Calculated properties

r²SCAN+rVV10 predicts that CdSn<sub>2</sub>ZnO<sub>4</sub> (Imm2) has a unit-cell edge length a of 5.433 Å, a unit-cell parameter b of 5.601 Å, a lattice constant c of 8.616 Å, a density of 6.070 g/cm³ and an average nearest-neighbor distance of 2.088 Å.

r²SCAN predicts that BaPbSc<sub>4</sub>O<sub>8</sub> (F-43m) has a directionally averaged hole effective mass (harmonic mean) of 1.796 mₑ.

r²SCAN predicts that Nb6Pd3Au (Amm2) has a heat of formation of -0.25 eV per atom.

LDA gives Ag<sub>2</sub>AuGaF<sub>6</sub> (C2/m) (remark: doubtful) a directionally averaged hole effective mass (harmonic mean) of 1.721 mₑ.

PET-OMAD-S (machine-learned potential) gives Zr<sub>4</sub>TaC<sub>4</sub> (I4/m) a c<sub>44</sub> of 89.55 GPa, a Voigt-Reuss-Hill Poisson ratio ν<sub>VRH</sub> of 0.230, a longitudinal sound velocity v<sub>l</sub> (polycrystalline) of 6.536 km s⁻¹, a polycrystalline transverse sound velocity of 3.871 km s⁻¹ and a Debye temperature from elastic constants of 533.8 K.

r²SCAN+rVV10 predicts that ReZr<sub>2</sub>S<sub>2</sub>Se<sub>4</sub> (P3m1) has a mean atomic volume of 23.6 Å³/atom.

LDA gives PbMn<sub>2</sub>Cl<sub>6</sub> (P-31m) (+2% uniaxial deformation along [0001]) a theoretical energy gap of 1.32 eV.

evGW0@r²SCAN predicts that Ga<sub>2</sub>TeSe (P-3m1) has a theoretical energy gap of 1.63 eV. When GaTe0.5Se0.5 (alloy, monoclinic, C2/m) is measured, the band gap is 1.8 eV (nanostructure, photoluminescence).

r²SCAN gives NaAgTa2N4 (P1) (at 8 GPa) a m<sub>e</sub>* of 0.55 mₑ.

HSE06 gives Cu2HgSnTe4 (I-42m) a theoretical lowest direct bandgap of 0.363 eV.

r²SCAN+D4 gives C<sub>11</sub>H<sub>7</sub>N (P2<sub>1</sub>) (under biaxial strain of +1.5% in the (001) plane) (remark: doubtful: the cell isn't fully relaxed) a directionally averaged hole effective mass (harmonic mean) of 2.953 mₑ, an E(ε) − E(0) of 0.268 meV atom⁻¹ and a mean biaxial stress (tension positive) of 0.259 GPa.

r²SCAN+D3(BJ) predicts that C24H15BiF6O8S8 (P-1) has a lowest ω<sub>opt</sub>(Γ) (< 0 if imaginary) of -1015 cm⁻¹.

HSE06 gives fcc Ga (remark: doubtful: it includes the strain energy of another functional's geometry) a ΔE relative to Pa-3 of -37.98 meV atom⁻¹.

HSE06 gives RuIn3 (P42/mnm) (+3% biaxial strain in the (110) plane, other dimensions held) a theoretical lowest direct bandgap of 0.937 eV and a mean biaxial stress (tension positive) of 5.765 GPa.

PBEsol+D3 predicts that C<sub>6</sub>H<sub>3</sub>F<sub>5</sub>O<sub>3</sub>Se (P-1) (P = 1.5 GPa) has a theoretical lowest direct bandgap of 3.080 eV.

rVV10 predicts that C<sub>14</sub>H<sub>12</sub>O<sub>8</sub>S<sub>4</sub> (P-1) (+3.6% strain along [100], no Poisson relaxation) has a directionally averaged hole effective mass (harmonic mean) of 2.240 mₑ, an E(ε) − E(0) of 1.395 meV atom⁻¹ and a uniaxial stress (+ tensile, − compressive) of 1.030 GPa.